Computed values

## LiAgTaNbO6 (R3)
GW (G0W0 from PBE) results
calculated bandgap energy: 3.70 eV

## (110) zinc blende gallium monophosphide surface, 3.9 Å thick film
PBE results
calculated bandgap energy: 1.91 eV
measured: bulk GaP (zincblende, F-43m): band gap 2.25 eV (indirect)

## rubidium thallium tin fluoride RbTlSnF6 (P3m1), (11-20) surface, 12.4 Å thick film
r²SCAN results
calculated bandgap energy: 5.46 eV

## (10-11) boron subphosphide surface (R-3m), 9.5 Å thick film
LDA results
calculated bandgap energy: 0.00 eV
measured: bulk B6P (R-3m): band gap 3.35 eV

## CuAgO (Cmme)
r²SCAN results
calculated bandgap energy: 0.59 eV

## lead zirconium bromide PbZrBr6 (P312)
HSE06@PBE results
calculated bandgap energy: 3.86 eV

## (010) Cs4NF surface (C2/m), 6.8 Å thick film
PBE results
calculated bandgap energy: 0.00 eV

## SnZnSe2 (R3m), sheet, 2 layers
HSE06@PBE results
calculated bandgap energy: 1.37 eV

## BiSbSe3 (R3m), sheet, layer count 2
HSE06 results
calculated bandgap energy: 0.69 eV

## (11-20) Al2PAs surface (R3m), 5.9 Å thick film
HSE06@PBE results
calculated bandgap energy: 1.05 eV

## (11-20) AlHfN2F surface (P-6m2), 10.0 Å thick film
PBE0@PBE results
calculated bandgap energy: 2.34 eV

## BiSbTe3 (C2/m), sheet, number of layers: 1
HSE06@PBE results
calculated bandgap energy: 1.21 eV

## Ga2Al2P3As (Cm)
HSE06@PBE results
calculated bandgap energy: 1.99 eV

## HfSiC2, (11-20) film, about 10 Å thick (on the ordered crystal's own axes), with V for the outermost Hf
PBEsol results
remark: doubtful: the gap is so narrow that the bands may be crossed or inverted
calculated bandgap energy: 0.08 eV

## (010) In3PAsSb surface (Imm2), 10.9 Å thick film
HSE06 results
calculated bandgap energy: 1.19 eV

## zinc-blende GaN (F-43m)
PBEsol results
calculated bandgap energy: 1.72 eV
measured: band gap 3.3 eV (zincblende, 0 K, direct)

## vanadium disilicide, (0001) film, thickness of about 10 Å, with substitution of the outermost V by Ta
LDA results
remark: doubtful
calculated bandgap energy: 0.00 eV

## NaH (Fm-3m)
PBE results
calculated bandgap energy: 3.78 eV

## Mg8As4Br3Cl (R-3m)
HSE06@PBE results
calculated bandgap energy: 1.36 eV

## (010) In2GaPAs2 surface (Cm), 8.3 Å thick film
PBE0@PBE results
calculated bandgap energy: 2.46 eV

## Hf2CSi (Pmc21)
optB88-vdW results
calculated bandgap energy: 0.00 eV

## zirconium titanium nitride ZrTiN2 (Pmmn), (010) surface, 4.5 Å thick film
PBE results
calculated bandgap energy: 0.00 eV

## magnesium zinc oxide Mg2ZnO3 (Immm), (010) surface, 4.2 Å thick film
PBEsol results
calculated bandgap energy: 2.34 eV

## tetragonal YC2 (I4/mmm), (100) surface, 9.1 Å film
PBEsol results
calculated bandgap energy: 0.00 eV
measured: bulk YC2 (CaC2 type (C11a), body-centred tetragonal, I4/mmm): band gap 0 eV (a metal, no gap)